DFT results

compound  symmetry  system  functional  remark  result  experiment
Cd2Be2S3Se  Pmm2  -  GGA-PBEsol  -  Debye temperature from elastic constants 324.8 K  -
Ga4ZnP4S  No. 160  +0.5% biaxial strain in the (11-20) plane  r²SCAN  -  strain energy 0.585 meV atom⁻¹; mean in-plane stress σ∥ (positive = tensile) 0.924 GPa  -
Al3Ni4Nb2Ge3  No. 139  at 20 GPa  HSE  -  calculated band gap 0.00 eV  -
AlKTe2  No. 15  -  LDA  doubtful: it relaxed to a cell whose proportions differ from the given one's by over 8%  ΔHf -0.80 eV/atom  -
InB4N5  Imm2  -  GGA-PBEsol  -  average electron effective mass 0.49 m0  -
Al5In3P6Sb2  No. 160  -  GGA-PBEsol  -  elastic stiffness c33 132.3 GPa; elastic stiffness c44 26.99 GPa; Poisson's ratio (Voigt–Reuss–Hill average) 0.300; empirically estimated Vickers hardness 4.654 GPa; speed of sound (longitudinal, polycrystalline) 5.262 km/s; transverse elastic wave velocity in the polycrystal 2.812 km/s  -
In3Hg2Na3Te8  No. 81  -  rev-vdW-DF2  -  cell volume per atom 38.7 Å3/atom  -
NbMo2TiC2  No. 6  -  MACE-MPA-0 (machine-learned potential)  without LO-TO splitting  highest-frequency Γ mode without LO–TO splitting 566 cm-1  -
ScKS2  No. 164  -  GGA-PBEsol  -  compression modulus 52 GPa  -
HfAg2Br6  No. 162  -  HSE06+D3  -  maximum zone-centre vibrational frequency of the computational cell 196.2 cm-1  -
lithium hexafluorophosphate (LiPF6)  No. 225  -  RPA@r2SCAN  -  ΔHf -2.84 eV/atom  LiPF6 (R-3): formation enthalpy = -2296 kJ/mol (298.15 K)
AlLaTe2  No. 6  -3.6% uniaxial strain along [001], other dimensions held  PET-OMat-S (machine-learned potential)  -  minimum optical phonon frequency ω_min at the Γ point (imaginary modes negative) 75.08 cm-1  -
Mo4HfSe9Te  No. 156  -  optB88-vdW  -  cell volume per atom 22.5 Å3/atom  -
Bi4SeS3Te2  No. 6  -  rVV10  -  average electron effective mass 0.14 m0  -
Ag4SiGeSeS5  No. 8  -  r²SCAN  -  crystallographic density Dx 4.779 g cm⁻³; avg. NN distance rNN 2.292 Å; lattice constant a 7.132 Å; b-axis length 11.74 Å; unit-cell edge length c 7.156 Å; angle between the a and c axes of the conventional cell 116.5 degrees  -
AlMnH6  No. 148  -  HSE  doubtful: it relaxed to a cell whose proportions differ from the given one's by over 8%  cell volume per atom 9.9 Å3/atom  -